Calculated properties

When In2GeSiO7 in Cm (-1.5% uniaxial strain along [100]) is calculated with DFT (PBEsol), the volume per atom is 12.4 A^3/atom.
We ran DFT (PBEsol) on CoNiAl3 in R3m (biaxially strained by -1% in the (0001) plane) and found that its volume per atom is 13.2 A^3/atom.
When Nowotny–Juza LiZnP (biaxially strained by -2% in the (001) plane) is calculated with DFT (PBEsol), the volume per atom is 14.8 A^3/atom. In the lab, unstrained LiZnP (F-43m) shows a volume of 16.08 Å³/atom (diffraction).
We ran DFT (PBEsol) on NaBiHf2O6 in I-42m and found that its volume per atom is 13.0 A^3/atom.
We ran DFT (PBEsol) on PtNiAl3 in P3m1 and found that its volume per atom is 14.7 A^3/atom.
When δ-TiN is calculated with DFT (r2SCAN), the volume per atom is 9.5 A^3/atom. In the lab, TiN (Fm-3m) shows a volume of 9.49 Å³/atom (diffraction).
When α-Ga2O3 in R-3c (biaxially strained by -1.6% in the (0001) plane) is calculated with DFT (PBEsol), the volume per atom is 9.5 A^3/atom. As measured, unstrained Ga2O3 (C2/m) has a volume of 10.44 Å³/atom (273 K, diffraction).
We ran DFT (PBE) on Cs2SnGeI6 in P4/m and found that its volume per atom is 46.2 A^3/atom.
We ran DFT (PBE) on BaFe2HfO6 in R3 (biaxially strained by -1% in the (10-10) plane) and found that its volume per atom is 12.5 A^3/atom.
When A15 Nb3Si in Pm-3n (at 8 GPa) is calculated with DFT (PBE), the volume per atom is 16.0 A^3/atom. Experiment gives Nb3Si (Pm-3m) at ambient pressure a volume of 18.79 Å³/atom (diffraction).
We ran DFT (PBEsol) on WC-type NbN (at 3 GPa) and found that its volume per atom is 10.6 A^3/atom. Experimentally, NbN (P-6m2) at ambient pressure has a volume of 10.44 Å³/atom (diffraction).
We ran DFT (r2SCAN) on ThRu3Si2 in P6/mmm (biaxially strained by +1% in the (11-20) plane) and found that its volume per atom is 16.6 A^3/atom.
When AgCu4 in C2/m is calculated with DFT (r2SCAN), the volume per atom is 12.7 A^3/atom.
When rock-salt SrTe in Fm-3m is calculated with r2SCAN+D3(BJ), the volume per atom is 37.0 A^3/atom.
When MgCd2S2Se in P3m1 is calculated with DFT-LDA, the volume per atom is 24.2 A^3/atom.
We ran DFT-LDA on Ruddlesden-Popper Sr2ZrO4 in I4/mmm and found that its volume per atom is 14.9 A^3/atom.
When Ga3PAsSb in P3m1 is calculated with RPBE, the volume per atom is 26.0 A^3/atom.
We ran GFN1-xTB (tight binding) on In4P2AsN in R3m and found that its volume per atom is 24.4 A^3/atom.
When baddeleyite-type TaNO (biaxially strained by -0.8% in the (010) plane) is calculated with PET-OMat-S (machine-learned potential), the volume per atom is 10.8 A^3/atom. In the lab, unstrained TaNO (P21/c) shows a volume of 10.66 Å³/atom (diffraction).
We ran PBE+U on Ho3Bi3V2O14 in R-3m and found that its volume per atom is 13.5 A^3/atom.
We ran PET-MAD-S 1.6 (machine-learned potential) on Sb3Ga3N4As2 in P3m1 and found that its volume per atom is 19.4 A^3/atom.
When Cd4Te3Se in P-43m is calculated with DFT-LDA, the volume per atom is 31.1 A^3/atom.
We ran DFT (PBEsol) on Zr3CN2 in P-3m1 and found that its volume per atom is 12.1 A^3/atom.
When L12 TiPt3 is calculated with DFT (PBEsol), the volume per atom is 14.8 A^3/atom. In the lab, TiPt3 (Pm-3m) shows a volume of 14.80 Å³/atom (diffraction).
When Ag4In2SnSb in Pmm2 is calculated with MACE-MPA-0 (machine-learned potential), the volume per atom is 22.5 A^3/atom.
We ran PET-OMat-S (machine-learned potential) on Ga2AlAsSb2 in Imm2 and found that its volume per atom is 27.8 A^3/atom.
We ran MACE-MPA-0 (machine-learned potential) on delafossite-type CuTaN2 and found that its volume per atom is 12.7 A^3/atom. In experiments on CuTaN2 (R-3m), the volume is 12.38 Å³/atom (293 K, diffraction).
We ran MACE-MPA-0 (machine-learned potential) on wurtzite InSb and found that its volume per atom is 36.1 A^3/atom. When InSb (F-43m) is measured, the volume is 34.12 Å³/atom (diffraction).
When PbCdS2 in R3m is calculated with PET-MAD-S 1.6 (machine-learned potential), the volume per atom is 29.7 A^3/atom.
We ran DFT-LDA on hcp Al and found that its volume per atom is 16.0 A^3/atom. In the lab, Al (Fm-3m) shows a volume of 16.60 Å³/atom (diffraction).
When Ag2In2PF in P4mm (at 10 GPa) is calculated with DFT-LDA, the volume per atom is 16.4 A^3/atom.
When WSSe in P-6m2 (+2.4% biaxial strain in the (0001) plane) is calculated with r2SCAN+D3(BJ), the volume per atom is 19.9 A^3/atom.